Relaxed structures from a DFT study of interstitial Li in ZnTe (F-43m)

They can include metastable forms and reference structures, such as a clean host or a free molecule. Learned potentials proposed many of the starting structures, and made any amorphous part.

A periodic cell (LiTe64Zn64, charge -1), relaxed in r2SCAN+rVV10:
129
Lattice="-12.1628 0 12.1628 0 12.1628 12.1628 -12.1628 12.1628 0" pbc="T T T"
Zn -6.025 6.058 0.051
Zn -4.492 4.597 1.608
Zn -12.161 9.128 3.032
Zn -9.152 6.096 3.056
Te -4.608 4.537 4.639
Te -7.597 7.603 4.559
Te -10.645 10.646 4.559
Te -13.69 13.693 4.551
Zn -3.067 3.039 6.095
Zn -12.157 6.079 6.081
Zn -6.104 6.068 6.108
Zn -15.208 9.128 6.081
Zn -9.121 9.119 6.067
Zn -18.252 12.159 6.093
Zn -12.175 12.177 6.066
Te -7.625 4.553 7.616
Te -10.643 7.604 7.6
Te -4.562 7.604 7.593
Te -13.683 10.646 7.598
Te -7.605 10.639 7.596
Te -16.728 13.664 7.615
Te -10.646 13.684 7.598
Te -13.681 16.727 7.592
Zn -6.087 3.037 9.115
Zn -15.181 6.094 9.085
Zn -9.13 6.077 9.116
Zn -3.044 6.083 9.104
Zn -18.25 9.11 9.141
Zn -12.174 9.119 9.123
Zn -6.084 9.11 9.104
Zn -15.208 12.162 9.12
Zn -9.125 12.165 9.117
Zn -12.174 15.213 9.11
Te -10.63 4.553 10.62
Te -13.684 7.601 10.646
Te -7.608 7.599 10.636
Te -10.646 10.641 10.638
Te -4.566 10.628 10.621
Te -16.726 10.651 10.629
Te -19.767 13.678 10.64
Te -13.682 13.681 10.639
Te -7.604 13.682 10.638
Te -16.725 16.723 10.636
Te -10.649 16.724 10.63
Te -13.684 19.762 10.636
Zn -12.133 6.069 12.143
Zn -6.104 12.117 12.141
Zn -15.207 3.048 12.164
Zn -9.129 3.037 12.155
Zn -6.089 6.08 12.156
Zn -21.269 9.115 12.154
Zn -15.22 9.146 12.162
Zn -9.14 9.11 12.16
Zn -3.043 9.126 12.154
Zn -18.247 12.158 12.158
Zn -12.173 12.156 12.166
Zn -15.208 15.202 12.156
Zn -9.16 15.19 12.152
Zn -12.161 18.248 12.157
Te -13.599 4.543 13.645
Te -10.649 7.605 13.683
Te -16.707 7.679 13.698
Te -19.775 10.649 13.678
Te -13.676 10.64 13.685
Te -7.625 10.627 13.678
Te -4.58 13.587 13.674
Te -22.79 13.662 13.676
Te -16.724 13.68 13.682
Te -10.653 13.667 13.683
Te -19.771 16.723 13.681
Te -13.684 16.722 13.68
Te -7.699 16.706 13.695
Te -16.727 19.764 13.68
Te -10.647 19.77 13.678
Te -13.678 22.801 13.675
Zn -12.145 3.037 15.173
Zn -9.14 6.082 15.201
Zn -18.243 9.144 15.182
Zn -12.168 9.121 15.236
Zn -6.091 9.126 15.202
Zn -15.207 12.149 15.201
Zn -21.285 12.159 15.195
Zn -9.135 12.152 15.206
Zn -18.25 15.202 15.198
Zn -12.163 15.201 15.203
Zn -6.104 15.184 15.223
Zn -15.204 18.247 15.202
Zn -15.195 24.302 15.212
Li -15.138 6.092 15.271
Te -16.723 10.638 16.73
Te -10.638 10.644 16.731
Te -19.769 13.68 16.722
Te -13.684 13.677 16.721
Te -7.627 13.655 16.735
Te -22.814 16.725 16.726
Te -16.727 16.721 16.722
Te -10.649 16.719 16.73
Te -19.77 19.762 16.723
Te -13.681 19.766 16.723
Te -16.73 22.8 16.729
Te -13.649 7.637 16.761
Zn -12.159 6.121 18.247
Zn -15.172 9.124 18.241
Zn -18.244 12.152 18.23
Zn -12.162 12.157 18.247
Zn -21.298 15.21 18.229
Zn -15.205 15.199 18.242
Zn -9.129 15.196 18.248
Zn -18.25 18.247 18.245
Zn -9.127 9.124 18.253
Te -13.678 10.646 19.773
Te -16.725 13.664 19.75
Te -10.643 13.675 19.766
Te -19.779 16.722 19.754
Te -13.67 16.715 19.752
Te -22.784 19.759 19.786
Te -16.728 19.77 19.759
Te -19.761 22.793 19.775
Zn -18.254 15.19 21.242
Zn -12.156 9.125 21.28
Zn -15.199 12.159 21.279
Zn -12.165 15.191 21.285
Zn -21.267 18.251 21.301
Zn -21.286 24.319 21.284
Te -16.715 16.712 22.7
Te -13.687 13.667 22.793
Te -19.743 19.737 22.829
Te -22.8 22.799 22.807
Zn -12.16 12.165 24.313

A periodic cell (LiTe27Zn27, atomic moments summing to 0.6 μB), relaxed in r2SCAN+rVV10 with forces of up to 0.11 eV/Å left:
55
Lattice="9.1221 0 -9.1221 0 9.1221 -9.1221 9.1221 9.1221 0" pbc="T T T"
Zn 9.132 9.151 -18.189
Te 10.647 10.675 -16.688
Te 13.663 13.729 -16.689
Te 16.715 16.755 -16.684
Zn 9.138 6.133 -15.179
Zn 12.165 9.163 -15.167
Zn 9.125 12.185 -15.157
Zn 15.185 12.199 -15.192
Zn 6.098 9.164 -15.142
Te 10.642 13.729 -13.656
Te 16.723 13.713 -13.672
Te 10.652 7.634 -13.649
Te 7.613 10.672 -13.627
Te 13.682 10.678 -13.649
Te 13.681 16.767 -13.639
Zn 12.172 6.112 -12.135
Zn 6.081 6.182 -12.135
Zn 15.184 9.138 -12.136
Zn 3.054 9.171 -12.105
Zn 9.133 9.155 -12.126
Zn 6.097 12.206 -12.114
Zn 12.141 12.193 -12.14
Te 10.67 4.58 -10.626
Te 7.638 7.644 -10.575
Te 13.669 7.635 -10.6
Te 16.712 10.649 -10.601
Te 4.582 10.674 -10.597
Te 10.646 10.671 -10.599
Te 7.607 13.723 -10.596
Te 13.665 13.707 -10.599
Te 10.641 16.756 -10.607
Zn 7.679 4.696 -10.463
Zn 12.169 3.07 -9.098
Zn 3.032 6.133 -9.069
Zn 15.194 6.123 -9.086
Zn 6.09 9.156 -9.086
Zn 12.16 9.162 -9.063
Zn 9.123 12.2 -9.081
Zn 6.031 3.028 -9.011
Li 9.259 6.148 -8.953
Te 4.564 7.638 -7.563
Te 7.604 10.674 -7.561
Te 10.644 13.712 -7.563
Te 7.574 4.57 -7.527
Te 10.687 7.705 -7.509
Te 13.66 10.652 -7.524
Zn 3.043 3.097 -6.023
Zn 6.07 6.122 -6.033
Zn 12.159 6.156 -6.045
Zn 9.14 9.174 -6.038
Te 4.576 4.595 -4.51
Te 7.606 7.639 -4.53
Te 10.659 10.666 -4.523
Zn 0.042 3.053 -3.029
Zn 9.119 6.123 -3.006

A periodic cell (LiTe64Zn64, charge +1), relaxed in r2SCAN+rVV10:
129
Lattice="-12.1628 0 12.1628 0 12.1628 12.1628 -12.1628 12.1628 0" pbc="T T T"
Zn -0.01 0.009 0.01
Zn -3.031 3.03 0.01
Zn -6.064 6.063 0.011
Zn -9.14 9.14 0.011
Zn -3.032 0.009 3.031
Zn -6.073 3.042 3.042
Zn -0.011 3.03 3.031
Zn -9.121 6.085 3.047
Zn -3.043 6.072 3.042
Zn -12.163 9.131 3.042
Zn -6.085 9.12 3.048
Zn -9.132 12.162 3.042
Te -4.563 4.561 4.564
Te -7.602 7.6 4.563
Te -10.641 10.638 4.563
Te -13.684 13.681 4.561
Zn -6.064 0.011 6.063
Zn -9.12 3.048 6.084
Zn -3.042 3.042 6.073
Zn -12.157 6.085 6.084
Zn -6.083 6.083 6.082
Zn -0.012 6.063 6.063
Zn -15.193 9.14 6.064
Zn -9.122 9.121 6.082
Zn -3.048 9.12 6.084
Zn -12.162 12.162 6.072
Zn -6.085 12.156 6.084
Zn -9.14 15.193 6.064
Te -7.602 4.561 7.602
Te -10.641 7.6 7.602
Te -4.563 7.6 7.602
Te -13.68 10.638 7.6
Te -7.602 10.639 7.602
Te -16.726 13.684 7.6
Te -10.64 13.677 7.6
Te -13.687 16.724 7.6
Zn -9.141 0.011 9.14
Zn -12.163 3.042 9.131
Zn -6.085 3.048 9.12
Zn -15.193 6.063 9.14
Zn -9.122 6.083 9.121
Zn -3.048 6.084 9.12
Zn -12.157 9.12 9.119
Zn -6.083 9.121 9.121
Zn -0.011 9.139 9.139
Zn -15.188 12.18 9.104
Zn -9.12 12.156 9.119
Zn -3.043 12.162 9.131
Zn -12.18 15.187 9.103
Zn -6.065 15.193 9.139
Zn -18.173 9.195 9.193
Zn -9.194 18.173 9.194
Te -10.64 4.561 10.64
Te -13.68 7.597 10.641
Te -7.602 7.6 10.641
Te -10.64 10.638 10.64
Te -4.563 10.638 10.641
Te -19.767 13.684 10.641
Te -13.684 13.681 10.647
Te -7.599 13.677 10.64
Te -16.727 16.725 10.64
Te -13.686 19.765 10.64
Te -16.687 10.676 10.68
Te -10.678 16.684 10.678
Zn -9.132 3.042 12.162
Zn -12.162 6.072 12.161
Zn -6.084 6.084 12.156
Zn -15.187 9.103 12.18
Zn -9.12 9.12 12.155
Zn -3.042 9.13 12.162
Zn -18.264 12.18 12.18
Zn -12.158 12.159 12.157
Zn -6.073 12.162 12.161
Zn -15.209 15.21 12.158
Zn -9.104 15.187 12.179
Zn -12.18 18.262 12.179
Te -13.683 4.558 13.684
Te -16.726 7.597 13.687
Te -10.641 7.597 13.68
Te -19.767 10.638 13.687
Te -13.684 10.645 13.683
Te -7.6 10.638 13.68
Te -22.805 13.681 13.683
Te -16.72 13.682 13.684
Te -10.647 13.682 13.684
Te -4.561 13.68 13.684
Te -19.767 16.724 13.68
Te -13.683 16.718 13.684
Te -7.6 16.724 13.687
Te -16.727 19.765 13.681
Te -10.64 19.765 13.687
Te -13.683 22.803 13.684
Zn -9.141 6.063 15.192
Zn -12.181 9.103 15.186
Zn -6.065 9.139 15.192
Zn -15.21 12.159 15.209
Zn -9.104 12.18 15.186
Zn -18.264 15.188 15.187
Zn -12.159 15.21 15.208
Zn -15.188 18.263 15.188
Te -13.687 7.597 16.726
Te -16.727 10.638 16.727
Te -10.681 10.676 16.686
Te -19.767 13.677 16.726
Te -13.684 13.682 16.72
Te -7.6 13.684 16.727
Te -22.811 16.715 16.718
Te -16.689 16.686 16.689
Te -10.64 16.725 16.727
Te -19.766 19.761 16.73
Te -13.68 19.765 16.727
Te -16.719 22.808 16.719
Zn -9.194 9.195 18.171
Zn -18.174 18.175 18.174
Zn -12.181 12.18 18.262
Zn -15.188 15.188 18.263
Te -13.686 10.638 19.767
Te -16.726 13.678 19.767
Te -10.64 13.684 19.767
Te -19.765 16.727 19.765
Te -13.68 16.724 19.767
Te -22.799 19.761 19.763
Li -19.773 19.768 19.772
Te -16.73 19.761 19.767
Te -19.765 22.797 19.765
Te -13.683 13.68 22.806
Te -16.717 16.715 22.812
Te -19.763 19.761 22.8
Te -22.811 22.808 22.811

A periodic cell (LiTe64Zn64, atomic moments summing to 0.5 μB), relaxed in r2SCAN+rVV10 with forces of up to 0.10 eV/Å left:
129
Lattice="-12.1628 0 12.1628 0 12.1628 12.1628 -12.1628 12.1628 0" pbc="T T T"
Zn -3.046 0.006 3.045
Zn -6.193 9.186 3.026
Zn -6.066 3.054 3.087
Zn -9.153 12.181 3.051
Zn -12.175 15.199 3.058
Li -4.192 7.246 4.179
Te -4.518 4.568 4.528
Te -7.59 7.57 4.59
Te -10.643 10.634 4.569
Te -13.695 13.679 4.577
Zn -3.089 3.044 6.081
Zn -6.096 5.928 6.1
Zn -15.206 9.12 6.084
Zn -9.123 9.115 6.091
Zn -12.174 12.16 6.084
Zn -6.092 12.156 6.082
Zn -9.128 15.199 6.084
Zn -12.161 18.195 6.11
Zn -3.017 9.18 6.166
Te -7.63 4.517 7.638
Te -10.641 7.595 7.602
Te -4.581 7.574 7.582
Te -13.685 10.636 7.605
Te -7.603 10.638 7.603
Te -16.725 13.658 7.616
Te -10.646 13.676 7.603
Te -13.698 16.697 7.611
Zn -9.121 6.081 9.127
Zn -3.04 6.075 9.118
Zn -18.228 9.116 9.143
Zn -12.162 9.119 9.112
Zn -6.086 9.117 9.118
Zn -15.209 12.143 9.134
Zn -9.127 12.162 9.125
Zn -3.054 12.176 9.141
Zn -18.237 15.175 9.137
Zn -12.166 15.196 9.126
Zn -6.092 15.197 9.117
Zn -9.135 18.235 9.113
Zn -12.158 21.268 9.133
Te -10.608 4.531 10.623
Te -13.66 7.569 10.625
Te -7.6 7.6 10.643
Te -10.643 10.636 10.643
Te -4.566 10.634 10.642
Te -13.685 13.676 10.641
Te -7.605 13.675 10.645
Te -16.726 16.719 10.645
Te -10.646 16.717 10.642
Te -13.689 19.755 10.645
Te -16.688 10.607 10.664
Te -19.757 13.656 10.656
Zn -6.146 18.18 12.137
Zn -12.15 6.012 12.151
Zn -15.14 9.065 12.212
Zn -9.12 9.117 12.166
Zn -3.044 9.121 12.166
Zn -18.217 12.138 12.153
Zn -12.152 12.179 12.152
Zn -6.084 12.161 12.172
Zn -0.011 12.159 12.168
Zn -21.276 15.183 12.17
Zn -15.202 15.2 12.162
Zn -9.132 15.192 12.161
Zn -3.061 15.189 12.156
Zn -18.247 18.241 12.165
Zn -12.166 18.237 12.163
Zn -9.14 21.266 12.152
Te -13.684 4.507 13.669
Te -16.861 7.626 13.651
Te -10.644 7.585 13.673
Te -7.604 10.637 13.684
Te -19.816 10.674 13.663
Te -13.666 10.669 13.687
Te -22.819 13.684 13.688
Te -16.726 13.677 13.683
Te -10.639 13.676 13.687
Te -4.572 13.679 13.691
Te -19.765 16.718 13.686
Te -13.686 16.719 13.686
Te -7.62 16.687 13.7
Te -16.726 19.76 13.685
Te -10.645 19.756 13.688
Te -13.689 22.799 13.688
Zn -14.259 7.048 14.198
Zn -9.123 6.086 15.199
Zn -12.143 9.142 15.193
Zn -6.083 9.121 15.207
Zn -15.197 12.174 15.196
Zn -9.108 12.167 15.208
Zn -18.247 15.203 15.203
Zn -12.162 15.2 15.201
Zn -15.206 18.243 15.206
Zn -9.121 18.236 15.202
Zn -12.167 21.284 15.206
Te -16.723 10.62 16.718
Te -10.619 10.645 16.727
Te -19.767 13.68 16.725
Te -13.681 13.678 16.728
Te -7.595 13.669 16.734
Te -22.804 16.72 16.723
Te -16.725 16.718 16.726
Te -10.643 16.716 16.728
Te -19.765 19.759 16.725
Te -13.683 19.759 16.727
Te -16.725 22.801 16.726
Te -13.646 7.646 16.796
Zn -12.148 12.161 18.234
Zn -15.205 15.201 18.245
Zn -9.129 15.179 18.24
Zn -18.246 18.244 18.244
Zn -12.165 18.238 18.246
Zn -21.28 21.277 18.251
Zn -18.247 24.312 18.258
Te -13.664 10.671 19.802
Te -16.731 13.676 19.761
Te -10.642 13.666 19.771
Te -19.768 16.72 19.761
Te -13.683 16.712 19.765
Te -22.812 19.755 19.762
Te -16.726 19.761 19.765
Te -19.759 22.781 19.779
Zn -12.16 15.193 21.285
Zn -15.205 18.24 21.275
Zn -21.277 24.311 21.287
Te -13.685 13.679 22.805
Te -16.729 16.717 22.799
Te -19.779 19.753 22.795
Te -22.811 22.803 22.807

A periodic cell (LiTe27Zn27, charge +1), relaxed in HSE06:
55
Lattice="9.1221 0 -9.1221 0 9.1221 -9.1221 9.1221 9.1221 0" pbc="T T T"
Te 10.639 10.632 -16.729
Te 13.679 13.675 -16.708
Te 16.724 16.717 -16.727
Te 10.646 7.591 -13.687
Te 7.597 10.64 -13.687
Te 13.682 10.653 -13.683
Te 10.661 13.676 -13.687
Li 13.674 13.689 -13.675
Te 16.704 13.677 -13.68
Te 13.683 16.698 -13.685
Zn 9.126 9.127 -12.196
Zn 6.157 6.16 -12.089
Zn 12.094 12.096 -12.09
Te 13.687 13.677 -10.662
Te 10.646 4.552 -10.648
Te 7.64 7.635 -10.605
Te 13.686 7.591 -10.648
Te 4.559 10.64 -10.65
Te 10.611 10.606 -10.611
Te 16.726 10.634 -10.641
Te 7.597 13.68 -10.649
Te 10.642 16.718 -10.643
Zn 6.096 3.03 -9.12
Zn 9.124 6.049 -9.122
Zn 3.03 6.095 -9.119
Zn 6.049 9.127 -9.119
Zn 12.198 9.126 -9.124
Zn 9.122 12.198 -9.121
Te 7.599 4.553 -7.599
Te 4.559 7.591 -7.598
Te 10.606 7.633 -7.639
Te 7.632 10.607 -7.633
Te 13.686 10.641 -7.598
Te 10.647 13.681 -7.597
Zn 12.092 6.158 -6.156
Zn 6.096 0.003 -6.095
Zn 3.046 3.048 -6.077
Zn 9.122 3.029 -6.095
Zn 0.002 6.095 -6.092
Zn 6.08 6.081 -6.077
Zn 3.03 9.122 -6.092
Zn 6.152 12.098 -6.149
Zn 9.121 9.126 -6.049
Te 4.562 4.558 -4.562
Te 7.598 7.591 -4.559
Te 10.646 10.642 -4.56
Zn 3.029 0.004 -3.029
Zn 0.002 3.03 -3.028
Zn 6.079 3.048 -3.045
Zn 3.045 6.08 -3.044
Zn 9.121 6.094 -3.03
Zn 6.094 9.121 -3.029
Zn 3.029 3.029 -0.003
Zn 6.093 6.093 -0.003
Zn 9.122 9.12 -0.001

A periodic cell (LiTe27Zn27, net moment 1 μB), relaxed in HSE06 with forces of up to 0.14 eV/Å left:
55
Lattice="9.1221 0 -9.1221 0 9.1221 -9.1221 9.1221 9.1221 0" pbc="T T T"
Zn 12.137 12.132 -18.208
Te 10.634 10.589 -16.7
Te 13.696 13.631 -16.726
Te 16.726 16.669 -16.718
Zn 6.105 9.081 -15.178
Zn 12.168 15.114 -15.183
Te 10.679 7.52 -13.687
Te 13.681 10.582 -13.68
Te 10.632 13.614 -13.678
Te 16.721 13.63 -13.7
Te 13.675 16.665 -13.691
Te 7.645 10.545 -13.643
Zn 6.127 12.079 -12.154
Zn 12.166 12.125 -12.16
Zn 15.159 15.104 -12.186
Zn 9.127 15.157 -12.164
Zn 12.154 18.171 -12.154
Zn 9.193 9.013 -12.103
Zn 18.214 12.126 -12.15
Te 10.646 4.474 -10.652
Te 13.676 7.539 -10.657
Te 7.469 7.581 -10.655
Te 4.505 10.625 -10.657
Te 10.657 10.609 -10.626
Te 16.709 10.59 -10.633
Te 7.603 13.632 -10.634
Te 13.684 13.606 -10.624
Te 10.634 16.664 -10.627
Zn 10.066 7.012 -10.131
Zn 6.115 3.03 -9.061
Zn 5.962 9.141 -9.132
Zn 12.185 9.092 -9.12
Zn 9.128 12.126 -9.12
Zn 6.084 15.177 -9.127
Zn 12.169 15.152 -9.121
Zn 9.121 18.21 -9.113
Li 7.978 7.213 -7.996
Te 7.666 4.544 -7.631
Te 4.581 7.517 -7.576
Te 7.6 10.56 -7.611
Te 13.713 10.583 -7.59
Te 10.647 13.622 -7.594
Te 10.658 7.581 -7.541
Zn 9.069 3.002 -6.072
Zn 6.084 5.897 -6.061
Zn 3.046 9.068 -6.087
Zn 6.075 12.102 -6.077
Zn 12.179 12.099 -6.096
Zn 9.135 15.167 -6.084
Zn 9.149 9.135 -6.002
Te 7.591 7.532 -4.581
Te 4.579 4.441 -4.547
Te 10.658 10.618 -4.524
Zn 3.059 5.968 -3.044
Zn 6.088 9.072 -3.038

A periodic cell (LiTe27Zn27, charge -1), relaxed in HSE06:
55
Lattice="9.1221 0 -9.1221 0 9.1221 -9.1221 9.1221 9.1221 0" pbc="T T T"
Zn 9.131 9.152 -18.194
Te 10.641 10.693 -16.692
Te 13.663 13.729 -16.682
Te 16.716 16.768 -16.681
Zn 9.149 6.144 -15.195
Zn 12.163 9.18 -15.17
Zn 15.203 12.208 -15.196
Zn 6.075 9.156 -15.126
Te 10.648 13.73 -13.661
Te 16.755 13.716 -13.727
Te 10.653 7.647 -13.646
Te 7.611 10.675 -13.633
Te 13.685 10.693 -13.641
Te 13.713 16.733 -13.605
Zn 9.143 3.084 -12.121
Zn 6.152 6.12 -12.069
Zn 12.186 6.114 -12.136
Zn 15.189 9.132 -12.137
Zn 3.067 9.165 -12.131
Zn 9.117 9.175 -12.109
Zn 6.093 12.201 -12.115
Zn 12.139 12.213 -12.119
Te 10.716 4.595 -10.636
Te 13.67 7.641 -10.599
Te 7.643 7.704 -10.564
Te 16.712 10.607 -10.604
Te 4.574 10.672 -10.596
Te 10.653 10.67 -10.594
Te 7.604 13.725 -10.598
Te 13.616 13.713 -10.569
Te 10.645 16.768 -10.609
Zn 7.67 4.627 -10.51
Zn 12.173 3.089 -9.113
Zn 3.014 6.138 -9.064
Zn 15.193 6.13 -9.078
Zn 6.096 9.172 -9.095
Zn 9.125 12.199 -9.081
Zn 6.055 3.049 -9.031
Li 9.182 6.103 -9.014
Zn 12.144 9.147 -9.039
Te 4.56 7.644 -7.561
Te 10.647 7.643 -7.551
Te 7.612 10.67 -7.557
Te 10.648 13.71 -7.559
Te 7.554 4.58 -7.488
Te 13.659 10.647 -7.523
Zn 9.164 9.152 -6.053
Zn 3.042 3.078 -6.019
Zn 9.102 3.089 -6.035
Zn 6.066 6.117 -6.023
Zn 12.165 6.181 -6.041
Te 4.574 4.596 -4.513
Te 7.605 7.638 -4.532
Te 10.654 10.66 -4.522
Zn 9.126 6.128 -3.007

A periodic cell (LiTe27Zn27, charge +1), relaxed in DD-RSH-CAM:
55
Lattice="9.1221 0 -9.1221 0 9.1221 -9.1221 9.1221 9.1221 0" pbc="T T T"
Te 10.64 10.633 -16.728
Te 13.679 13.676 -16.695
Te 16.723 16.716 -16.726
Zn 9.12 6.091 -15.211
Zn 6.092 9.121 -15.214
Zn 12.155 9.125 -15.211
Zn 9.125 12.153 -15.214
Te 10.647 7.59 -13.689
Te 7.596 10.643 -13.69
Te 13.682 10.666 -13.683
Te 10.674 13.676 -13.688
Li 13.674 13.689 -13.675
Te 16.691 13.678 -13.68
Te 13.683 16.686 -13.685
Zn 9.12 3.032 -12.153
Zn 9.126 9.127 -12.2
Zn 6.164 6.167 -12.082
Zn 12.087 12.089 -12.083
Te 4.556 10.643 -10.651
Te 7.596 13.683 -10.65
Te 13.687 13.678 -10.674
Te 10.648 4.551 -10.649
Te 7.649 7.644 -10.596
Te 13.688 7.59 -10.649
Te 10.602 10.598 -10.602
Te 16.725 10.635 -10.642
Te 10.643 16.717 -10.644
Zn 6.093 3.032 -9.123
Zn 9.124 6.044 -9.122
Zn 3.033 6.091 -9.123
Zn 6.044 9.127 -9.119
Zn 12.202 9.125 -9.124
Zn 9.122 12.202 -9.121
Zn 6.09 15.211 -9.121
Te 7.597 4.551 -7.597
Te 4.556 7.59 -7.597
Te 10.597 7.642 -7.648
Te 7.64 10.599 -7.641
Te 13.688 10.643 -7.596
Te 10.648 13.684 -7.596
Zn 12.084 6.165 -6.163
Zn 6.158 12.09 -6.156
Zn 3.046 3.048 -6.076
Zn 6.08 6.08 -6.077
Zn 9.121 9.126 -6.044
Te 4.562 4.558 -4.562
Te 7.597 7.59 -4.557
Te 10.648 10.644 -4.557
Zn 3.032 -0.001 -3.032
Zn 6.079 3.048 -3.046
Zn 3.046 6.08 -3.045
Zn 9.125 6.09 -3.033
Zn 6.091 9.124 -3.032
Zn 3.032 3.031 0
Zn 9.122 9.119 -0.001

A periodic cell (LiTe27Zn27, net moment 1 μB), relaxed in DD-RSH-CAM with forces of up to 0.14 eV/Å left:
55
Lattice="9.1221 0 -9.1221 0 9.1221 -9.1221 9.1221 9.1221 0" pbc="T T T"
Zn 12.133 12.134 -18.202
Te 10.629 10.591 -16.696
Te 13.701 13.632 -16.726
Te 16.725 16.672 -16.718
Zn 6.106 9.082 -15.176
Zn 12.166 15.109 -15.185
Te 10.683 7.52 -13.686
Te 13.681 10.582 -13.68
Te 10.628 13.613 -13.68
Te 16.722 13.631 -13.704
Te 13.676 16.664 -13.694
Te 7.652 10.544 -13.643
Zn 6.132 12.076 -12.155
Zn 12.166 12.126 -12.161
Zn 15.159 15.099 -12.185
Zn 9.124 15.159 -12.167
Zn 12.154 18.167 -12.155
Zn 9.189 9.011 -12.102
Zn 18.209 12.126 -12.147
Te 13.671 7.54 -10.66
Te 4.497 10.636 -10.663
Te 10.625 4.472 -10.631
Te 7.466 7.571 -10.642
Te 10.655 10.611 -10.624
Te 16.705 10.592 -10.629
Te 7.603 13.634 -10.634
Te 13.685 13.604 -10.619
Te 10.632 16.663 -10.626
Zn 10.068 7.013 -10.129
Zn 6.125 3.039 -9.054
Zn 5.952 9.146 -9.138
Zn 12.181 9.089 -9.114
Zn 9.124 12.125 -9.118
Zn 6.083 15.18 -9.129
Zn 12.172 15.153 -9.119
Zn 9.12 18.211 -9.113
Li 7.977 7.226 -7.995
Te 7.704 4.575 -7.667
Te 4.593 7.512 -7.572
Te 7.602 10.55 -7.613
Te 13.717 10.584 -7.594
Te 10.647 13.624 -7.594
Te 10.645 7.57 -7.537
Zn 9.061 3.011 -6.081
Zn 6.092 5.879 -6.068
Zn 3.048 9.067 -6.091
Zn 6.079 12.096 -6.081
Zn 12.18 12.097 -6.1
Zn 9.136 15.169 -6.085
Zn 9.154 9.139 -5.994
Te 7.588 7.529 -4.592
Te 4.578 4.435 -4.543
Te 10.664 10.627 -4.516
Zn 3.053 5.957 -3.039
Zn 6.09 9.07 -3.04

A periodic cell (LiTe27Zn27, charge -1), relaxed in DD-RSH-CAM with forces of up to 0.11 eV/Å left:
55
Lattice="9.1221 0 -9.1221 0 9.1221 -9.1221 9.1221 9.1221 0" pbc="T T T"
Zn 9.131 9.152 -18.194
Te 10.641 10.696 -16.692
Te 13.66 13.73 -16.68
Te 16.714 16.77 -16.681
Zn 9.15 6.146 -15.196
Zn 12.163 9.181 -15.17
Zn 15.202 12.208 -15.196
Zn 6.074 9.155 -15.124
Te 10.65 13.731 -13.663
Te 16.759 13.717 -13.726
Te 10.653 7.649 -13.645
Te 7.615 10.675 -13.635
Te 13.685 10.695 -13.64
Te 13.71 16.731 -13.606
Zn 9.149 3.079 -12.125
Zn 6.151 6.124 -12.072
Zn 12.183 6.116 -12.133
Zn 15.188 9.131 -12.138
Zn 3.067 9.164 -12.131
Zn 9.119 9.17 -12.106
Zn 6.095 12.199 -12.114
Zn 12.14 12.214 -12.119
Te 10.703 4.609 -10.625
Te 13.669 7.643 -10.597
Te 7.657 7.691 -10.55
Te 16.712 10.611 -10.604
Te 4.574 10.673 -10.593
Te 10.656 10.671 -10.594
Te 7.605 13.727 -10.597
Te 13.62 13.715 -10.566
Te 10.645 16.77 -10.611
Zn 7.674 4.629 -10.506
Zn 12.169 3.092 -9.113
Zn 3.014 6.14 -9.063
Zn 15.191 6.128 -9.078
Zn 6.099 9.167 -9.094
Zn 9.124 12.195 -9.081
Zn 6.051 3.043 -9.024
Li 9.185 6.104 -9.009
Zn 12.138 9.142 -9.04
Te 4.561 7.646 -7.561
Te 10.635 7.63 -7.563
Te 7.611 10.668 -7.555
Te 10.647 13.71 -7.561
Te 7.564 4.593 -7.501
Te 13.653 10.642 -7.519
Zn 9.164 9.147 -6.058
Zn 3.041 3.08 -6.02
Zn 9.104 3.093 -6.039
Zn 6.068 6.118 -6.026
Zn 12.161 6.181 -6.046
Te 4.575 4.596 -4.511
Te 7.607 7.64 -4.534
Te 10.655 10.656 -4.526
Zn 9.126 6.128 -3.009

A periodic cell (LiTe27Zn27, atomic moments summing to 0.5 μB), relaxed in r2SCAN+rVV10 with forces of up to 0.15 eV/Å left:
55
Lattice="9.1221 0 -9.1221 0 9.1221 -9.1221 9.1221 9.1221 0" pbc="T T T"
Te 10.661 10.563 -16.723
Te 13.708 13.599 -16.713
Te 16.727 16.663 -16.729
Zn 9.093 12.059 -15.251
Zn 15.211 18.187 -15.213
Te 10.616 13.662 -13.819
Te 10.651 7.55 -13.696
Te 7.586 10.586 -13.682
Te 16.711 13.617 -13.693
Te 13.674 16.649 -13.689
Te 13.67 10.607 -13.628
Li 13.289 13.291 -13.311
Zn 9.135 9.083 -12.188
Zn 6.077 12.126 -12.151
Zn 12.165 18.211 -12.156
Zn 6.155 6.092 -12.137
Zn 9.185 15.091 -12.083
Zn 11.156 13.093 -11.227
Te 10.657 4.501 -10.652
Te 16.73 10.573 -10.651
Te 13.705 7.548 -10.648
Te 7.633 7.574 -10.629
Te 4.569 10.581 -10.637
Te 10.633 10.559 -10.642
Te 7.593 13.599 -10.606
Te 13.741 13.661 -10.617
Te 10.659 16.695 -10.626
Zn 9.132 6.012 -9.133
Zn 6.066 9.06 -9.105
Zn 12.196 9.092 -9.149
Zn 3.039 12.111 -9.117
Zn 9.122 12.055 -9.105
Zn 15.225 12.073 -9.113
Zn 6.077 15.152 -9.118
Zn 12.157 15.171 -9.098
Zn 9.124 18.208 -9.118
Te 10.63 7.583 -7.654
Te 7.594 4.506 -7.61
Te 4.572 7.539 -7.575
Te 7.614 10.527 -7.584
Te 13.679 10.589 -7.591
Te 10.626 13.618 -7.6
Zn 12.153 6.098 -6.199
Zn 6.108 6.045 -6.057
Zn 3.1 9.106 -6.05
Zn 6.104 11.986 -6.079
Zn 12.162 12.138 -6.077
Zn 9.126 15.159 -6.076
Zn 9.129 9.041 -6.037
Te 4.568 4.51 -4.558
Te 10.651 10.592 -4.562
Te 7.647 7.501 -4.516
Zn 6.098 9.077 -3.087
Zn 3.049 6.05 -3.041
Zn 9.122 12.117 -3.036
